Calculated properties

At the DFT-PBEsol level, a freestanding sheet of W2S3Se shows a theoretical lowest direct bandgap of 1.840 eV. At the MACE-MPA-0 (machine-learned potential) level, TaNb5C6 [P-6] shows an E_f of -0.1 eV/atom. According to DFT (LDA), Pd3Ir [P-6m2] has a ρ of 15.11 g/cm^3, a mean nearest-neighbour distance of 2.694 Å, a unit-cell edge length a of 2.702 Å, a lattice parameter c of 17.77 Å and a mean distance between the palladium site and the 12 closest atoms of 2.712 Å. According to DFT-PBEsol, TaScBa2O6 [P4/mmm] (-1.2% biaxial strain in the (001) plane) (remark: doubtful) has an average ε∞ of 5.118 and a direction-averaged n(0) of 2.262. At the RPBE level, SnGeO4 [Cmmm] (+0.75% shear strain between [100] and [001]) shows an elastic strain energy of 0.259 meV per atom and a τ of 0.972 GPa. According to PBE+U, KNa2CrO3 [P42/mnm] has an E_f of -1.7 eV/atom. At the MACE-MPA-0 (machine-learned potential) level, CoRuSi4 [P4/mmm] (at 4 GPa) shows a volume of 14 A^3/atom. At the DFT-PBEsol level, BN [F-43m] (at 1.5 GPa) shows a static εr of 7. In the lab, BN (zincblende, F-43m) at ambient pressure shows a static permittivity of 7.1. At the DFT-PBEsol level, AgKO [I4/mmm] shows a volume of 22 A^3/atom. When it is measured, the volume is 22.40 Å³/atom (diffraction). At the DFT-PBEsol level, TiO2 [P42/mnm] (on the lattice of GeO2) shows a mean nearest-neighbour distance of 1.891 Å and a mean distance between the titanium site and the 6 closest atoms of 1.898 Å. According to DFT (LDA), Sn2GeO2 [I-4m2] has a volume of 19 A^3/atom. At the PBE+D4 level, In2TeSe [Cm] (-1.6% uniaxial strain along [100]) shows a volume of 32 A^3/atom. According to DFT-r2SCAN, GeSi3 [Pmn21] (-1.5% biaxial strain in the (010) plane) has a theoretical lowest direct bandgap of 0.521 eV. At the DFT-PBEsol level, Co2Ni2SiGe3 [Pm] (+1.6% biaxial strain in the (001) plane) shows a unit-cell edge length a of 5.330 Å, a lattice constant b of 3.355 Å, a lattice parameter c of 5.733 Å, a ρ of 7.795 g/cm^3, a mean nearest-neighbour distance of 2.309 Å and a shortest Co nearest-neighbour distance of 2.337 Å. According to DFT-PBE, Cd2Mg2S3Se [P3m1] has an E_f of -1.0 eV/atom. At the DFT-PBEsol level, Al3Cu [P4/mmm] shows a volume of 15 A^3/atom. According to DFT-PBEsol, Ge9Si [Imm2] has a unit-cell edge length a of 4.005 Å, a lattice constant b of 20.01 Å, a lattice parameter c of 5.653 Å, a ρ of 4.998 g/cm^3 and a mean nearest-neighbour distance of 2.439 Å. At the DFT-r2SCAN level, WC-type MoP (-1.2% biaxial strain in the (0001) plane) shows an electronic DOS in a window of about ±0.2 eV centered on the Fermi energy of 0.338 states/eV per atom and an avg. Fermi velocity vF of 6.923 10⁵ m/s. At the PBE+D3(BJ) level, ReMoS3Se [P3m1] shows an electronic DOS in a window of about ±0.2 eV centered on the Fermi energy of 0.489 states/eV per atom, a spin polarisation near the Fermi level of 17.51 % and a largest atomic spin magnetic moment of 0.422 Bohr magnetons. At the DFT-PBEsol level, a freestanding sheet of W2Se3S (+2% biaxial strain in its plane) (remark: doubtful) shows a harmonic mean of the directional hole effective masses of 0.413 m0. At the PBE+U level, Al9Ni6GdLu2 [P6/mmm] shows a magnetic moment per atom of 0.4 Bohr magnetons per atom. At the SevenNet-l3i5 (machine-learned potential) level, GaAlCu2O4 [P-3m1] shows a shear modulus (VRH average) of 64.07 GPa, an E_VRH of 170.1 GPa, a C11 of 239.1 GPa, a C12 of 80.39 GPa, a C13 of 106.0 GPa and a C33 of 508.7 GPa. According to PBE+U, Ag2MnSn2F14 [C2/m] has a largest atomic spin magnetic moment of 4.530 Bohr magnetons. At the DFT-r2SCAN level, GaIn3P4 [R3m] shows a harmonic mean of the directional hole effective masses of 0.191 m0.